According to SevenNet-0 (machine-learned potential), tetragonal AlAs7In6 (space group I-4m2) (-3% uniaxial deformation along [110]) has an atomic volume of 28.4 Å³/atom.

According to PBEsol, L12 Pd3Ti has a Poisson's ratio (Hill) of 0.289, a vL (polycrystal) of 5.718 km s⁻¹, an aggregate shear-wave velocity VS of 3.115 km s⁻¹ and a ΘD (elastic) of 424.7 K.

At the PBE level, orthorhombic lanthana (space group Pnma) shows a ΔHf of -3.32 eV per atom. As measured, La2O3 (P-3m1) has a formation enthalpy of -1797 kJ/mol.

At the PBE level, orthorhombic Si4Ta3Zr (space group Pmm2) shows an atomic volume of 16.6 Å³/atom.

At the HSE06 level, a sheet of cadmium bromide (ε_biax = -0.75% in plane) shows an electron affinity (EA) of 3.79 eV.

At the PBEsol level, tetragonal ClLuO4Y2 (space group P4/mmm) (external pressure of 9 GPa) shows a hole effective mass (harmonic mean over directions) of 1.134 m0.

At the PBE level, Zr4Co7Ge6 (space group Im-3m) (+2.4% biaxial strain in the (111) plane) shows a lattice parameter a of 7.974 angstrom, a D_calc of 7.954 g cm⁻³, a mean nearest-neighbor separation of 2.525 angstrom, a minimum distance from Co to its nearest neighbors of 2.430 angstrom, a largest Co–ligand distance in the first coordination shell of 2.552 angstrom and a relative change in the (111) interplanar spacing of -1.316 %.

According to LDA, Ni3Al4 (space group C2/m) has a DOS near EF (about ±0.2 eV) of 0.502 states/eV per atom.

At the SCAN level, trigonal AlBi3In2 (space group P3m1) (remark: doubtful) shows a DOS near EF (about ±0.2 eV) of 0.052 states/eV per atom.

According to HSE06, CuAu-ordered InAlAs2 (space group P-4m2) has a calculated Eg^dir of 1.386 eV.

At the HSE06 level, tetragonal ordered SnHf0.5Zr0.5O3 (space group P4/mmm) shows a calculated energy gap of 2.69 eV.

According to r²SCAN+SOC, orthorhombic ordered W0.375Mo0.625N (space group Pmm2) (Pmm2-ordered, unlike-pair fraction 44%) has a DOS near EF (about ±0.4 eV) of 0.355 states/eV per atom.

According to rVV10+U, hexagonal AsCdClMn (space group P-6m2) has a maximum spin magnetic moment on a single atom of 4.608 Bohr magnetons.

At the PET-MAD-S 1.6 (machine-learned potential) level, tetragonal PbTe2Zn (space group P-4m2) shows a ΔHf of -0.37 eV per atom.

At the GFN1-xTB (tight binding) level, tetragonal CSi6Sn (space group P-42m) (uniaxial ε_[001] = +2.25%, ε⊥ = 0) shows an energy relative to the unstrained structure of 4.213 meV atom⁻¹ and a uniaxial tensile stress (negative in compression) of 2.947 GPa.

At the vdW-DF level, 6R-calcium disilicide shows an atomic volume of 22.8 Å³/atom. In experiments on CaSi2 (P-3m1), the volume is 22.25 Å³/atom (diffraction).

According to PBE, Fe3Ge (space group Fm-3m) has a DOS near EF (about ±0.2 eV) of 0.831 states/eV per atom, a mean Fermi speed of 2.934 10⁵ m/s, a spin polarization P close to the Fermi level of -19.76 %, a polycrystalline shear modulus in the Voigt-Reuss-Hill approximation of 57.47 GPa, a c11 of 192.1 GPa and a c12 of 162.8 GPa.

At the r²SCAN+D3(BJ) level, monoclinic O2SnZn (space group Pm) (external pressure of 12 GPa) shows a largest Zn–ligand distance in the first coordination shell of 2.066 angstrom and a relative volume change of -13.19 %.

At the PBEsol level, tetragonal niobium phosphide (space group I4_1md) shows a B0 of 203 GPa. Measurements on it find a bulk modulus of 207 GPa (synchrotron XRD in a diamond anvil cell).

According to PBEsol, ZrHfInC (space group P-6m2) has a DOS near EF (about ±0.2 eV) of 0.264 states/eV per atom.

At the PBEsol level, orthorhombic ordered Si0.5Ge0.5O2 (space group Cmmm) shows a lattice parameter a of 6.062 angstrom, a lattice constant b of 6.129 angstrom, a c of 2.785 angstrom, a D_calc of 5.286 g cm⁻³ and a mean nearest-neighbor separation of 1.809 angstrom.

According to PBEsol, rhombohedral Al2CoMnPt4 (space group R-3m) has an atomic volume of 13.9 Å³/atom.

At the AM05 level, Sr2CuWO6 (space group I4/m) (remark: doubtful) shows a DOS near EF (about ±0.2 eV) of 0.191 states/eV per atom and a spin polarization P close to the Fermi level of -6.54 %.

According to PBE+D3(BJ), trigonal ordered W0.25Mo0.75S1.75Te0.25 (space group P3m1) (-2% (0001) biaxial strain) has an energy relative to the unstrained structure of 13.45 meV atom⁻¹ and an avg. in-plane stress (+ = tension) of -5.931 GPa.

At the PBE level, zincblende silicon carbide shows a vL (polycrystal) of 12.07 km s⁻¹, an aggregate shear-wave velocity VS of 7.678 km s⁻¹ and a ΘD (elastic) of 1148 K. In the lab, it shows a longitudinal speed of sound of 11.2 km/s (cubic) and a Debye temperature of 1200 K (3C, 300 K). In the lab, SiC (phase not stated) shows a transverse speed of sound of 7700 m/s (ceramic, hot-pressed).

According to RPBE, trigonal ordered In0.5Ga0.5P0.5As0.5 (space group P3m1) has an atomic volume of 25.9 Å³/atom.

According to HSEsol, a sheet of GeSSe has a calculated energy gap of 0.71 eV.

At the PBE level, orthorhombic Ba3O9SnTi2 (space group Pmm2) shows an atomic volume of 13.9 Å³/atom.

At the MACE-MPA-0 (machine-learned potential) level, tetragonal MnNi9PtRu (space group P4mm) shows an atomic volume of 11.8 Å³/atom.

At the PET-MAD-S 1.6+D3(BJ) (machine-learned potential) level, tetragonal Al2F9In (space group P4/mmm) shows a B0 of 118 GPa.

According to PBEsol, CaCu5-type Cu5Y (space group P6/mmm) has a D_calc of 7.859 g cm⁻³, a mean nearest-neighbor separation of 2.535 angstrom, a lattice parameter a of 4.969 angstrom, a c of 4.018 angstrom and an average nearest-neighbor distance at the 18-coordinate Y site of 3.086 angstrom. As measured, it has a = 5.005, c = 4.097 Å (diffraction).

According to PBE, HfSn3O8 (space group Pmmm) (+3% biaxial strain in the (010) plane) has an energy relative to the unstrained structure of 31.14 meV atom⁻¹ and an avg. in-plane stress (+ = tension) of 12.06 GPa.